Simulation summary

With r2SCAN, we obtain for Pr2Co2SiC (space group Immm, No. 71) a volume of 18.1 Å^3/atom. In experiments on it, the volume is 18.31 Å³/atom (296 K, diffraction).
With r2SCAN, we obtain for the titanium iron ruthenium boride Ti2FeRu5B2 (space group P4/mbm, No. 127) a formation enthalpy of -0.54 eV/atom.
With PBEsol+DMFT at 600 K with a fixed double counting, paramagnetic, we obtain for the lutetium manganese gallium germanide LuMn6GaGe5 (space group P-6m2, No. 187) (double counting: fixed, kelvin: 600) a band gap of the paramagnetic state from DMFT of 0.0 eV, a largest long-lived local moment of the paramagnet along a single axis from dynamical mean-field theory of 2.0 Bohr magnetons and a largest DMFT instantaneous on-site magnetic moment (z component) of 2.67 Bohr magnetons.
Calculations on NeCoF3 (space group I4/mcm, No. 140) with r2SCAN+U yield a net magnetization of 0.00 μB/atom.
With PBE, we obtain for YAu8In (space group P4/m) a modulus of rigidity of 18.4 GPa and a Young's modulus of 52 GPa.
Calculations on the potassium nickel indium fluoride KNiInF6 (space group P-31c, No. 163) with r2SCAN+U yield a volume of 16.2 Å^3/atom.
With r2SCAN, we obtain for IrTeO6 (space group R-3, No. 148) a formation enthalpy of -0.69 eV/atom.
Calculations on MoSi2N4 (space group P63/mmc, No. 194) with r2SCAN+rVV10 yield a formation enthalpy of -1.16 eV/atom.
With r2SCAN, we obtain for the holmium rhodium hydride HoRh2H2 (space group P6/mmm, No. 191) a calculated density of 10.30 g/cm³, an energy relative to the most stable decomposition products of 88 meV per atom and a total DOS at the Fermi energy of 0.18 per eV per atom.
Calculations on Ni6Ga2C (space group Fm-3m) with r2SCAN+rVV10 yield a formation enthalpy of -0.24 eV/atom.
Calculations on K2WO3S (space group C2/m, No. 12) with HSE06 yield a volume of 21.3 Å^3/atom.
Calculations on CaMgP2Se6 (space group P-1, No. 2) with r2SCAN+rVV10 yield a formation enthalpy of -0.84 eV/atom.